DFT results

TASK predicts that the (11-20) surface of KNaGe2As2 (P3m1) (7.6 Å film) has a calculated band gap of 0.76 eV. r²SCANh gives triclinic Ag4Ga4Se7S (P1) a calculated band gap of 1.59 eV. BEEF-vdW gives a (10-11) slab of hexagonal hafnium nickel germanide HfNi6Ge6 (P6/mmm) (7.6 Å thick film) a calculated band gap of 0.00 eV. r²SCAN predicts that a (001) slab of orthorhombic lanthanum gold sulfide LaAuS2 (Pmma) (5.8 Å thick film) has a calculated band gap of 1.41 eV. HSE gives a (11-20) slab of hexagonal V4ZnC2S (P-6m2) (6.0 Å thick film) a calculated band gap of 0.00 eV. HSEsol predicts that a (11-20) slab of trigonal strontium magnesium fluoride SrMg2F6 (P-31m) (10.5 Å thick film) has a calculated band gap of 8.18 eV. GGA-PBEsol gives a (100) slab of monoclinic Mn2Pd6Ag intermetallic (C2/m) (12.3 Å thick film) (remark: not the ground state) a calculated band gap of 0.00 eV. HSEsol predicts that a (100) slab of tetragonal indium gallium phosphide In4GaP5 (I-4m2) (8.2 Å thick film) has a calculated band gap of 1.87 eV. Measurements on bulk Ga0.2In0.8P (alloy, F-43m) find a band gap of 1.54 eV (single crystal, 300 K, direct, absorption). PBEsol+D3(BJ) gives a (0001) slab of rhombohedral bismuth(III) sulfide (R-3c) (12.4 Å thick film) a calculated band gap of 1.23 eV. In the lab, bulk Bi2S3 (phase not stated) shows a band gap of 1.3 eV (direct, approximate). r²SCAN predicts that monoclinic VRuRh4 intermetallic (P2/m) has a calculated band gap of 0.00 eV. LDA gives orthorhombic niobium boride Nb3B4 (Immm) a calculated band gap of 0.00 eV. As measured, it has a band gap of 0 eV (metallic, no gap). HSEsol gives a (100) slab of orthorhombic cesium lead chloride CsPb2Cl5 (Immm) (6.5 Å thick film) a calculated band gap of 3.90 eV. Measurements on CsPb2Cl5 (I4/mcm) find an optical gap of 4.27 eV (from a direct Tauc plot, at an unstated temperature, by optical absorption, on a thin single-crystal plate).